Simulation summary

Within vdW-DF3-opt2, rhombohedral Cu$_3$S$_2$ (R32) is found to have an atomic volume of 15 Å^3/atom.
rhombohedral In$_2$Al$_3$P$_4$Sb (R3m) (+1% biaxial strain in the (11-20) plane) was studied in LDA, where its atomic volume equals 24 Å^3/atom.
Na2PbCdCl6 (R3) (+0.5% uniaxial strain along [1-100]) was studied in SevenNet-l3i5 (machine-learned potential), where its atomic volume equals 28 Å^3/atom.
orthorhombic WMoRhAg (Pmmm) was studied in HSE06, where its atomic volume equals 15 Å^3/atom.
Within optB88-vdW, tetragonal Zr$_2$Co$_2$BiSb (P-4m2) (2 + 2 superlattice) is found to have an atomic volume of 19 Å^3/atom.
monoclinic Pb$_5$S$_2$Te$_3$ (C2/m) was studied in LDA, where its atomic volume equals 29 Å^3/atom.
Within r2SCAN+rVV10, NaLi2Ta3O6 (Cm) is found to have an atomic volume of 10 Å^3/atom.
monoclinic Pd$_2$AuSn$_2$ (C2/m) was studied in r2SCAN, where its atomic volume equals 20 Å^3/atom.
cubic MnFeNiGa (F-43m) was studied in PBEsol, where its atomic volume equals 11 Å^3/atom.
monoclinic HfMg$_5$ (P2/m) was studied in optB86b-vdW, where its atomic volume equals 22 Å^3/atom.
Experimentally, KLiSe (P4/nmm) has a volume of 24.62 Å³/atom (diffraction). Within BLYP, hexagonal KLiSe (P-6m2) is found to have an atomic volume of 28 Å^3/atom.
Na3H2At (I4/mmm) (-2% biaxial strain in the (001) plane) was studied in r2SCAN, where its atomic volume equals 20 Å^3/atom.
Within PBEsol, orthorhombic CaAuLi (Imm2) (at 6 GPa) is found to have an atomic volume of 19 Å^3/atom.
Within MS1, orthorhombic Y$_2$InGa (Amm2) is found to have an atomic volume of 26 Å^3/atom.
Within PET-MAD-S 1.6+D3(BJ) (machine-learned potential), MgHg6Te7 (R3m) (+0.8% uniaxial strain along [0001]) is found to have an atomic volume of 35 Å^3/atom.
orthorhombic Nb$_4$Mo$_3$Pt (Pmmm) (+4.5% biaxial strain in the (001) plane) was studied in rev-vdW-DF2, where its atomic volume equals 17 Å^3/atom.
When LuTaO4 (P2/c) is measured, the volume is 11.92 Å³/atom (diffraction). Within HSE06, LuTaO4 (Cmc21) is found to have an atomic volume of 13 Å^3/atom.
Within HISS+SOC, trigonal CdSn$_2$Se$_2$Te (P3m1) (+1.5% biaxial strain in the (0001) plane) is found to have an atomic volume of 29 Å^3/atom.
In experiments on unstrained Ga2O3 (C2/m), the volume is 10.44 Å³/atom (273 K, diffraction). β-Ga$_2$O$_3$ (C2/m) (-2% biaxial strain in the (001) plane) was studied in GFN1-xTB (tight binding), where its atomic volume equals 11 Å^3/atom.
Within HSE06, L12 Ni$_3$Ge is found to have an atomic volume of 11 Å^3/atom.
Within PBEsol+U, trigonal K$_2$CrO$_2$ (P-3m1) is found to have an atomic volume of 19 Å^3/atom.
As measured, GaAs (F-43m) has a volume of 22.59 Å³/atom (diffraction). ZB GaAs was studied in PBEsol+D3, where its atomic volume equals 23 Å^3/atom.
Within PBEsol, monoclinic CsKCd$_2$SPo$_2$ (Cm) is found to have an atomic volume of 36 Å^3/atom.
In experiments on Ti2S (Pnnm), the volume is 14.72 Å³/atom (diffraction). Within r2SCAN, hexagonal Ti$_2$S (P6$_3$/mmc) is found to have an atomic volume of 16 Å^3/atom.